Crystal & Space group & System & Method & Remark & Result & experiment \\
\hline
tantalum(V) oxide & Pmmn & biaxial ε∥ = +2%, (100) plane & CHGNet 0.3.0+D3(BJ) (machine-learned potential) & - & volume per atom 14.3 Å³ per atom & unstrained Ta2O5 (Pmmm): volume 12.73 Å³/atom (diffraction) \\
hcp Pd & P63/mmc & - & MEAM (force field) & - & lowest optical phonon frequency at Γ (imaginary shown as negative) 86.22 cm⁻¹ & - \\
Ba2Nb2O7 & Cmc21 & cell parameters taken from Sr2Nb2O7 & DFT (PBEsol) & - & calculated Eg (direct) 2.418 eV & - \\
LiPtIn2 & Fm-3m & - & PET-MAD-S 1.6 (machine-learned potential) & - & Hill shear modulus 33.41 GPa; modulus of elasticity (Hill average) 88.82 GPa; elastic stiffness constant C11 102.3 GPa; elastic stiffness constant C12 78.86 GPa; elastic stiffness constant C44 65.12 GPa; Poisson's ratio (Hill) 0.329 & - \\
GeSi5 & P2/m & 2 GPa & SevenNet-0 (machine-learned potential) & without LO-TO splitting & top zone-centre optical mode 413 cm⁻¹ & - \\
Ca3ZnSe4 & Pm-3m & - & DFT (PBEsol) & - & Hill shear modulus 32.26 GPa; modulus of elasticity (Hill average) 80.96 GPa; elastic stiffness constant C11 118.5 GPa; elastic stiffness constant C12 23.23 GPa; elastic stiffness constant C44 24.75 GPa; Poisson's ratio (Hill) 0.255 & - \\
FePd3 & P4/mmm & cell parameters taken from FeCo3 & DFT (PBE) & - & DOS within ~0.2 eV of EF 0.909 states/eV per atom; average Fermi velocity 4.291 10⁵ m/s; spin polarization around the Fermi energy 18.87 %; maximum site-projected spin moment 2.369 Bohr magnetons & unstrained FePd3 (Pm-3m): ordered moment 3 μB (for Fe, neutron diffraction) \\
In4GeO8 & C2/m & - & DFT (PBE) & - & a-axis length 13.39 angstrom; lattice constant b 3.302 angstrom; c 10.30 angstrom; ρ_calc 5.991 g/cm³; average nearest-neighbor distance 2.030 angstrom; angle between the a and c axes of the conventional cell 126.6 degrees & - \\
Hf2Ti3N5 & C2/m & biaxial ε∥ = -2.4%, (001) plane & DFT (PBEsol) & - & first-shell Ti bond distance (max.) 2.179 angstrom; out-of-plane strain normal to (001) 1.547 % & - \\
Cu2GaAlO4 & C2/m & - & HSE06 hybrid DFT & - & calculated Eg (direct) 3.173 eV & - \\
TlPbI2Br & P4/mmm & - & AM05 & doubtful: it includes the strain energy of another functional's geometry & relative energy vs. the Pmmm polymorph 11.82 meV atom⁻¹ & - \\
palladium ditelluride & P-3m1 & - & PW91 & - & volume per atom 25.1 Å³ per atom & volume 23.90 Å³/atom (113 K, diffraction) \\
Cs2AgBiF6 & Fm-3m & - & DFT-LDA & - & electron band mass 0.72 m0 & - \\
PdNiGeSi & Pmn21 & -3% biaxial strain in the (001) plane & MACE-MPA-0 (machine-learned potential) & - & volume per atom 13.9 Å³ per atom & - \\
Ga4S3Te3 & Immm & 2 GPa & revPBE & - & DOS within ~0.2 eV of EF 0.368 states/eV per atom & - \\
Fe4GeSi3 & R3 & under biaxial strain of +3% in the (0001) plane, other dimensions fixed & DFT (PBE) & - & strain energy per atom 28.80 meV atom⁻¹; average of the two in-plane principal stresses (tension taken as positive) 12.36 GPa & - \\